* RhNi<sub>2</sub>Cu (Cmmm, #65): LDA (remark: doubtful) net moment 0.1 μB per atom
* V<sub>2</sub>Mn<sub>2</sub>O<sub>3</sub>F<sub>9</sub> (P1, #1): PBE+U net moment 0.6 μB per atom
* Ba3V2Ge4O14 (C2): PBE+U net moment 0.0 μB per atom
* K<sub>2</sub>AgFeF<sub>6</sub> (I4/mmm, #139): PBE+U net moment 0.0 μB per atom
* V2O2Se (I41md), at 3 GPa: PBEsol net moment 0.3 μB per atom
* NbReS<sub>4</sub> (R3m, #160), at 1.5 GPa: PBE+D3(BJ) net moment 0.0 μB per atom
* CrGaS<sub>2</sub>Br<sub>2</sub>, 2D slab: r2SCAN net moment 0.5 μB per atom
* MnNbO<sub>4</sub> (Cmmm, #65): r2SCAN (remark: not the ground state) net moment 0.7 μB per atom
* Ba<sub>2</sub>FeNbO<sub>6</sub> (P4/mmm, #123), -3% biaxial strain in the (110) plane, other dimensions held: PBEsol (remark: not the ground state) net moment 0.3 μB per atom
* MnCoS (P-43m): BLYP net moment 1.2 μB per atom
* NdMn<sub>2</sub>Si<sub>2</sub> (I4/mmm, #139): PBEsol net moment 1.3 μB per atom [measured: saturation moment per atom = 1.03 μB (ThCr2Si2 type, powder, 4.2 K, at 20 kOe, Faraday method)]
* Fe<sub>2</sub>WMoO<sub>8</sub> (P2, #3), +1.6% biaxial strain in the (010) plane, other dimensions held: PBE net moment 0.7 μB per atom
* K3NaMn2F8 (P-3m1): r2SCAN net moment 0.7 μB per atom
* CuAgCr<sub>2</sub>Ti<sub>2</sub>S<sub>8</sub> (Imm2, #44): HSE06 net moment 0.4 μB per atom
* Fe<sub>2</sub>PtPd<sub>5</sub> (P4/mmm, #123): PBEsol net moment 1.1 μB per atom
* HfVO<sub>4</sub> (Cmmm, #65), -0.8% uniaxial strain along [100]: PBEsol net moment 0.2 μB per atom
* HfZrCrN<sub>3</sub> (I4mm, #107): HSE06 net moment 0.5 μB per atom
* TiSi<sub>2</sub> (Fm-3m, #225): r2SCAN net moment 0.2 μB per atom
* FeCoPdNi (Pmmm, #47), +1.5% uniaxial strain along [010]: r2SCAN net moment 1.5 μB per atom [measured: unstrained Fe0.25Co0.25Ni0.25Pd0.25 (alloy, Fm-3m): saturation moment per atom = 1.478 μB (magnetization isotherm at 50 K)]
* cubic perovskite BaRuO<sub>3</sub> (Pm-3m, #221), on the lattice of BaFeO3: PBEsol (remark: doubtful) net moment 0.2 μB per atom [measured: unstrained BaRuO3 (3C cubic perovskite, Pm-3m): saturation moment per atom = 0.16 μB]
* SrMn<sub>2</sub>Ge<sub>2</sub>O<sub>8</sub> (P1, #1): PBE+U net moment 0.6 μB per atom
* Na2NiCoAs2 (P-4m2): WC net moment 0.3 μB per atom
* NaCa3V4O12 (R-3): PBE+U net moment 0.1 μB per atom
* VCl2 (C2/m), +2.25% biaxial strain in the (001) plane: PBE+rVV10L net moment 0.0 μB per atom
* MnNiP (P-62m, #189): LDA net moment 0.7 μB per atom
* EuZrPd<sub>4</sub>As<sub>2</sub> (R-3m, #166), at 2 GPa: PBEsol net moment 0.9 μB per atom
* L10 NiFe (P4/mmm): PW91 net moment 1.6 μB per atom [measured: Fe0.5Ni0.5 (alloy, Fm-3m): saturation moment per atom = 1.56 μB (single crystal, 300 K, disordered, volume magnetization)]
* Fe<sub>3</sub>PdPtNi (P4mm, #99), on the lattice of Fe3CoPtNi: PBEsol net moment 1.6 μB per atom
* Fe<sub>2</sub>CoNiB<sub>2</sub> (Pma2, #28): PBEsol net moment 0.7 μB per atom
* BaNiSe<sub>2</sub> (R-3m, #166), +2% biaxial strain in the (0001) plane: optB88-vdW net moment 0.0 μB per atom
* high-temperature hexagonal CsCuCl<sub>3</sub> (P6<sub>3</sub>/mmc, #194): PBEsol+D3(BJ) net moment 0.2 μB per atom
* VAg3 (Pm-3m), +0.5% uniaxial strain along [111]: PBEsol net moment 0.9 μB per atom